Computed values

Formula & Space group & System & Method & Remark & Result & observed \\
\hline
η-AuSn4 & Ccce & +1.5% biaxial strain in the (010) plane, other dimensions held & SCAN & - & calculated E_gap 0.0 eV & - \\
TaNbW2Mo2 & Amm2, orthorhombic & +0.8% biaxial strain in the (100) plane & GGA-PBEsol & - & volume per atom 16 Å^3/atom & - \\
CdAl2Bi2 & Cmmm, orthorhombic & - & r²SCAN & - & ΔHf 0.3 eV per atom & - \\
farringtonite (Mg3P2O8) & - & +1.5% shear strain between [100] and [010] & HSE06@PBE & - & calculated E_gap 6.9 eV & - \\
MgTiO3 & C2/m & - & r²SCAN & - & calculated E_gap 3.2 eV & MgTiO3 (geikielite, R-3): band gap 3.7 eV \\
Tl3BiF6 & Fm-3m, cubic & - & GGA-PBE & - & average electron effective mass 0.83 mₑ & - \\
cubic PbTiO3 & Pm-3m & - & DFT-LDA & - & theoretical density 8.553 g/cm^3; mean nearest-neighbour (NN) spacing 2.106 Å; length of lattice vector a 3.889 Å; mean Ti-site bond distance (CN = 6) 1.945 Å & a = 3.96 Å (cubic perovskite); PbTiO3 (P4mm): density 7.9 g/cm³ (single crystal) \\
Li2TaNbO6 & R3, rhombohedral & R3 order with 50% unlike pairs & DFT-LDA & - & volume per atom 11 Å^3/atom & - \\
Cu2As & P4/nmm, tetragonal & - & GGA-PBEsol & - & theoretical density 8.120 g/cm^3; mean nearest-neighbour (NN) spacing 2.454 Å; length of lattice vector a 3.751 Å; unit-cell parameter c 5.872 Å; mean distance between the Cu site and its first-shell neighbors 2.586 Å & a = 3.788, c = 5.942 Å (Cu2Sb type) \\
NbWSi2 & Pmmm, orthorhombic & at 3 GPa & r²SCAN & - & volume per atom 15 Å^3/atom & - \\
Ti2NbCN2 & Amm2, orthorhombic & - & r2SCAN+rVV10 & doubtful: it includes the strain energy of another functional's geometry & ΔHf -1.5 eV per atom & - \\
Zr2GeSiO8 & I-4, tetragonal & - & GGA-PBEsol & - & volume per atom 10 Å^3/atom & - \\
ordered CdS0.6Se0.4 & R3m, rhombohedral & -0.75% uniaxial strain along [0001] & GGA-PBEsol & - & average electron effective mass 0.08 mₑ & - \\
La2Pd2Cd & P4/mbm, tetragonal & - & PET-MAD-S 1.6 (machine-learned potential) & - & ΔHf -0.8 eV per atom & - \\
HfTi3O8 & Immm & +2.25% biaxial strain in the (001) plane, other dimensions held & GGA-PBEsol & doubtful & average electron effective mass 1.05 mₑ & - \\
PbGeSi4 & P3m1, trigonal & - & PET-MAD-S 1.6 (machine-learned potential) & - & volume per atom 24 Å^3/atom & - \\
Pd3Ga2Sn2 & Cm, monoclinic & - & GGA-PBE & - & theoretical density 8.494 g/cm^3; mean nearest-neighbour (NN) spacing 2.636 Å; length of lattice vector a 12.50 Å; cell length b 4.105 Å; unit-cell parameter c 5.407 Å; conventional unit-cell parameter β 101.2 degrees & - \\
HgZn2SeTe2 & I-4m2, tetragonal & - & GGA-PBE & - & length of lattice vector a 4.372 Å; unit-cell parameter c 18.63 Å; theoretical density 6.205 g/cm^3; mean nearest-neighbour (NN) spacing 2.640 Å & - \\
TiIrO4 & Cmmm & -2% uniaxial strain along [001] & GGA-PBEsol & - & length of lattice vector a 6.436 Å; cell length b 6.499 Å; unit-cell parameter c 2.997 Å; theoretical density 8.056 g/cm^3; mean nearest-neighbour (NN) spacing 1.960 Å; shortest Ti–neighbor distance in the first coordination shell 1.953 Å & - \\
HgCdSeTe & Pmm2 & -4.5% biaxial strain in the (010) plane & r²SCAN & - & volume per atom 31 Å^3/atom & - \\
KYS2 & R-3m & - & GGA-PBE & - & calculated E_gap 2.4 eV & KYS2 (R-3m): band gap 4.01 eV (doped, band edge in photoluminescence excitation) \\
Gd3CuSiS7 & P6_3, hexagonal & - & PBE+U & - & ΔHf -1.8 eV per atom & - \\
Sr2Sn2As3Cl3 & Cm, monoclinic & - & rev-vdW-DF2 & - & ΔHf -1.1 eV per atom & - \\
orthorhombic zinc silicon nitride & Pna2_1, orthorhombic & - & HSE06@PBE & - & calculated lowest direct bandgap 4.973 eV & - \\